Simulation summary

Task: estimate the DFT (LDA) result for orthorhombic La₄NiIn₃ in Pmm2 (remark: doubtful: it includes the strain energy of another functional's geometry).
Answer: formation energy per atom -0.35 eV per atom

Q: What does mBEEF give for tetragonal Sr₂RuRhSi₂ in P-4m2?
A: The calculated energy band gap is 0.00 eV.

Task: estimate the DFT-HSE06 result for cubic ZrRhNiZn in F-43m (remark: without LO-TO splitting).
Answer: maximum zone-center phonon frequency (no LO-TO splitting) 209 1/cm

Q: What does DFT-HSE06 give for rhombohedral HgInPSe in R3m?
A: The cell volume per atom is 27.3 Å³ per atom.

Task: estimate the DFT-PBEsol result for trigonal SrMg₂PAs in P3m1.
Answer: directionally averaged hole effective mass (harmonic mean) 0.287 m0, Hill-averaged shear modulus G_H 39.91 GPa, Young's modulus (Voigt–Reuss–Hill average) 96.13 GPa, elastic stiffness coefficient c11 107.8 GPa and elastic stiffness coefficient c12 33.07 GPa

Task: estimate the r2SCAN+SOC result for monoclinic Sr₃Mg₂As₄ in C2/m.
Answer: formation energy per atom -1.18 eV per atom

Q: What does r2SCAN+D3(BJ)-ATM give for tetragonal CsRbGeBr₄ in I4mm (under biaxial strain of +2% in the (110) plane)?
A: The minimum optical phonon frequency ω_min at the Γ point (imaginary modes negative) is -64.43 1/cm, the average electronic part of the relative permittivity is 4.593 and the direction-averaged n(0) is 2.143.

Task: estimate the DFT-r2SCAN result for tetragonal YInGa₂N₄ in I-4.
Answer: a-axis length 4.891 Å, lattice parameter c 9.269 Å, mass per unit volume 5.980 g cm⁻³ and mean nearest-neighbor separation 2.025 Å

Q: What does r2SCAN0 give for tetragonal Ga₆PAs₅ in P-4m2 (lattice fixed to that of Al₆PAs₅)?
A: The calculated energy band gap is 2.40 eV.

Task: estimate the DFT-r2SCAN result for Ca2AgIn in P4/mmm.
Answer: ρ × λ parallel to the c axis 12.44 10⁻¹⁶ Ω m²

Q: What does BEEF-vdW give for tetragonal HfS in I4₁md (remark: without LO-TO splitting)?
A: The maximum zone-center phonon frequency (no LO-TO splitting) is 353 1/cm.

Q: What does r2SCAN+rVV10 give for cubic PdGa in Pm-3m?
A: The cell volume per atom is 14.4 Å³ per atom.
When PdGa (P213) is measured, the volume is 14.68 Å³/atom (295 K, diffraction).